Calculated properties

formula, symmetry, system, theory, remark, result, measured
WMo6, R-3m, (10-14) surface, r2SCAN+D4, -, surface energy 3.58 J/m2, -
CsBaVO₄ (111) surface, "P2₁2₁2₁, no. 19", -, r2SCAN meta-GGA, -, surface energy 0.46 J/m2, -
Ba₂Sn, "Fm3̄m, no. 225", -, r2SCAN meta-GGA, -, shear modulus 11 GPa; Young's modulus 27 GPa, -
PaAu₂Sn, "P6₃/mmc, no. 194", -, r2SCAN meta-GGA, -, magnetic moment 0.00 μB/atom, -
AlB₄P₄N, "R3m, no. 160", -, HSE06 hybrid DFT, -, theoretical band gap 1.88 eV, -
AlAsO₄, "P3₂21, no. 154", -, DD-r2SCANH with spin-orbit coupling, -, excess of the least direct gap over the band gap by DD-r2SCANH 0.08 eV, -
γ-LiBO₂, -, -, r2SCAN meta-GGA, -, volume 7.1 Å³/atom, LiBO2 (P21/c): volume 9.26 Å³/atom (diffraction)
CaSi₂B₂O₈, "P1̄, no. 2", -, r2SCAN meta-GGA, -, lattice thermal conductivity in its best direction at 300 K by the Boltzmann equation in r2SCAN 4.55 W/(m K), -
TiNb₂B₄, "Immm, no. 71", -, r2SCAN meta-GGA, -, resistivity at 300 K of a square wire 8 nm wide in r2SCAN 25.5 μΩ cm, -
CaGe₃Si₄, "P3̄m1, no. 164", -, r2SCAN meta-GGA, -, magnetic moment 0.00 μB/atom, -
Zr₃Si₂, "P4/mbm, no. 127", spin-orbit: if heavy, r2SCAN meta-GGA, -, "phonon-limited resistivity at 300 K along the best direction in r2SCAN, with any correction for spin-orbit coupling 31.50 μΩ cm; ratio of the highest to the lowest resistivity by direction in r2SCAN, with any correction for spin-orbit coupling 1.15; phonon-limited resistivity at 77 K by Ziman's formula in r2SCAN, with any correction for spin-orbit coupling 4.19 μΩ cm; rise of the phonon-limited resistivity with temperature at 300 K in r2SCAN, with any correction for spin-orbit coupling 0.382 % per K; Drude lifetime of the electrons at 300 K in r2SCAN, with any correction for spin-orbit coupling 11.2 fs; plasma energy in r2SCAN, with any correction for spin-orbit coupling 3.55 eV", -
GeV(BO3)2, R-3, -, r2SCAN+U, -, magnetic moment 0.00 μB/atom, -
ScSbTe₃, "Pnma, no. 62", -, r2SCAN's bands fitted to HSE06's (with spin-orbit coupling), -, "band gap of the bands used, in HSE06 with spin-orbit coupling 0.95 eV", -
NaPd₃H₄, "Pbam, no. 55", -, r2SCAN meta-GGA, -, volume 9.7 Å³/atom, -
SrLaMoTcO₆, "Pc, no. 7", -, r2SCAN+U, -, formation energy -2.74 eV/atom, -
BaSrHgSn, "F4̄3m, no. 216", -, r2SCAN meta-GGA, -, volume 35.2 Å³/atom, -
Be4Se3S, P-43m, temperature: 300, HSE06 hybrid DFT, -, lattice thermal conductivity in its best direction at 300 K by the Boltzmann equation in HSE06 70.01 W/(m K); mean lattice thermal conductivity with one isotope of each element at 300 K by the Boltzmann equation in HSE06 104.62 W/(m K); share of the heat-carrying phonons' scattering that is by four-phonon collisions at 300 K by the Boltzmann equation in HSE06 5.0 %; free path beyond which half of the heat is carried at 300 K by the Boltzmann equation in HSE06 309.4 nm; lattice thermal conductivity along a at 300 K by the Boltzmann equation in HSE06 70.01 W/(m K); lattice thermal conductivity along b at 300 K by the Boltzmann equation in HSE06 70.01 W/(m K), -
NiW₂O₆, "P4₂/mnm, no. 136", -, r2SCAN+U, -, volume 11.1 Å³/atom, -
Sc₂CuN, "R3̄m, no. 166", -, r2SCAN meta-GGA, -, bulk modulus 117 GPa, -
GaZr₂TaO₈ (110) surface, "P1̄, no. 2", -, r2SCAN meta-GGA, perhaps lowered by a distortion, surface energy 1.03 J/m2, -
Mg₁₇CoO₁₈, "P3̄m1, no. 164", -, r2SCAN+U, -, bulk modulus 168 GPa, -
Pr₂ZnGe₄, "Pnma, no. 62", -, r2SCAN meta-GGA, -, width of the hyperbolic range of photon energy 0.00 eV; chroma C* 3; lightness L* 79; redness a* 1; yellowness b* 3; least plasma energy over polarisations 2.21 eV, -
RbCu₂SiS₂F₃ (102) surface, "P4̄, no. 81", -, r2SCAN meta-GGA, may be polar, surface energy 0.26 J/m2, -
Na₄YSb₃Se₈, "R3̄m, no. 166", -, "r2SCAN, of the electrons alone, at long wavelengths", -, birefringence 0.856; refractive index 2.979, -